Computed values

åkermanite-type Sr2CoSi2O7 by DFT (r2SCAN) => crystal density 4.02 g/cm³, E_compound − E_competing phases 7 meV/atom, E_coh 6.05 eV atom⁻¹
NiPt (Pnma) by DFT (PBE) => net magnetization 0.57 μB per atom; vs experiment: NiPt (disordered, Fm-3m): saturation moment per atom = 0.25 μB (disordered, vibrating sample magnetometer)
CaVN2 (P4/nmm) by DFT (r2SCAN) => maximum local magnetic moment 0.73 μB, spontaneous magnetization 0.23 T, absolute spin polarisation at the Fermi level 100 %, magnetic energy difference ΔE = E_other − EFM (lowest-energy other order) 0.7 meV per magnetic atom
Ba2EuO3 (R-3m) by r2SCAN+rVV10 => crystal density 7.04 g/cm³, E_compound − E_competing phases 22 meV/atom, E_coh 5.47 eV atom⁻¹, electronic DOS g(EF) 0.46 per eV per atom
Nb2Ni3Ga (P63/mmc) by DFT (r2SCAN) => net magnetization 0.44 μB per atom
MgHfO3 (Pnma) by DFT (PBE) => net magnetization 0.00 μB per atom
CrNbVO6 (Pna21) by r2SCAN+U => formation energy from the elements -2.65 eV atom⁻¹
Sc2ON (I41/amd) by DFT (r2SCAN) => crystal density 4.46 g/cm³, E_coh 6.68 eV atom⁻¹, electronic DOS g(EF) 0.26 per eV per atom
La4PtO5 (P-3m1) by DFT (PBE) => crystal density 7.48 g/cm³, E_compound − E_competing phases 64 meV/atom, E_coh 6.78 eV atom⁻¹
ordered Cs0.75Li0.25Sn (P-1) by hybrid DFT (HSE06) => computed band gap 1.39 eV
BaNi2V2O8 (R-3) by r2SCAN+U => volume 12.7 A^3/atom; vs experiment: volume = 12.58 Å³/atom (diffraction)
FeMo2O6 (P-421m) by r2SCAN+U => transport spin polarization for the optimal current direction 0.0 %, largest altermagnetic splitting between spin-up and spin-down bands 0.00 eV, average altermagnetic spin splitting 0.000 eV, energy by which the lowest altermagnetic ordering is favored over its best non-AM competitor -30.2 meV per magnetic atom
NaTaS2 (P-6m2) by DFT (r2SCAN) => formation energy from the elements -1.35 eV atom⁻¹
RbPt2Se3 (R-3m) by DFT (PBE) => crystal density 6.04 g/cm³, E_compound − E_competing phases 60 meV/atom, E_coh 3.88 eV atom⁻¹
Hf5NiSb3 (P63/mcm) by r2SCAN+rVV10 => formation energy from the elements -0.61 eV atom⁻¹
SrFe2AsN (Cmcm) by DFT (r2SCAN) => formation energy from the elements -0.62 eV atom⁻¹
NiAl3 (Fm-3m) by DFT (r2SCAN) => volume 13.8 A^3/atom
PtSiS (Pca21) by r2SCAN+rVV10 => formation energy from the elements -0.84 eV atom⁻¹
Be11CP6 (R3) by r2SCAN+rVV10 => formation energy from the elements -0.25 eV atom⁻¹
NaVF3 (Fdd2) by hybrid DFT (HSE06) => computed direct band gap 3.73 eV
In2O2(CN2) (P2/m) by DFT (r2SCAN) => computed band gap 2.82 eV
NiZr4S8 (P21/m) by DFT (r2SCAN) => formation energy from the elements -1.68 eV atom⁻¹
BaHAt (P4/nmm) by G0W0 with spin-orbit coupling => computed band gap 3.83 eV
BeH(BH4) (Cc) by DFT (PBE) => net magnetization 0.00 μB per atom
KAlH4 (C2/c) by hybrid DFT (HSE06) => computed band gap 5.56 eV
Li2EuSb2 (P4/nmm) by DFT (PBE) => crystal density 5.66 g/cm³, E_compound − E_competing phases 32 meV/atom, E_coh 2.87 eV atom⁻¹, electronic DOS g(EF) 0.63 per eV per atom
MnCo2Ga5 (P42/mmc) by DFT (r2SCAN) => crystal density 7.06 g/cm³, E_coh 3.21 eV atom⁻¹, electronic DOS g(EF) 0.49 per eV per atom
Si4As2S11 (Amm2) by hybrid DFT (HSE06) => computed band gap 3.11 eV
thortveitite-type Ni2As2O7 by DFT (r2SCAN) => volume 11.5 A^3/atom; vs experiment: Ni2As2O7 (P1): volume = 11.44 Å³/atom (295 K, diffraction)
KInSe2 (I4/mcm) by r2SCAN+rVV10 => volume 27.9 A^3/atom; vs experiment: KInSe2 (C2/c): volume = 31.17 Å³/atom (diffraction)
TlAuCl2 (Pnma) by hybrid DFT (HSE06) => computed band gap 3.47 eV
CoFeCrO4 (Imma) by DFT (r2SCAN) => crystal density 5.34 g/cm³, E_compound − E_competing phases -1 meV/atom, E_coh 5.30 eV atom⁻¹